[AM05] SbF3 [P63/mmc] (remark: doubtful): hole conductivity effective mass (directional harmonic mean) = 1.835 m_e
[rev-vdW-DF2] ordered InSe0.5S0.5 [P-6m2, hexagonal], +1% biaxial strain in the (0001) plane: energy difference ΔE with respect to the unstrained lattice = 1.370 meV per atom, mean in-plane stress σ∥ (positive = tensile) = 0.773 GPa
[PBEsol+DMFT] IrRhSrGe2 [I-4m2, tetragonal], +1% biaxial strain in the (110) plane: theoretical bandgap energy = 0.00 eV
[r²SCAN] Na3Mn2AsO6 [C2/m] (remark: doubtful): hole conductivity effective mass (directional harmonic mean) = 3.899 m_e
[HSE] Ca3SiO [Imma, orthorhombic], +1% uniaxial strain along [100]: theoretical bandgap energy = 0.58 eV [experiment: unstrained Ca3SiO (Imma): band gap 0.87 eV (powder, diffuse reflectance)]
[HSE] AgRb5O2Se [P4/mmm, tetragonal]: theoretical bandgap energy = 2.44 eV
[r²SCAN] Co4PdNi [Cm]: density of states within about 0.2 eV of the Fermi energy = 0.870 states/eV per atom, spin polarization near EF = -70.09 %, largest on-site spin moment = 2.019 Bohr magnetons
[GLLB-SC] AlCd2AgSe4 [Cm, monoclinic], -1.5% uniaxial strain along [100]: theoretical bandgap energy = 1.32 eV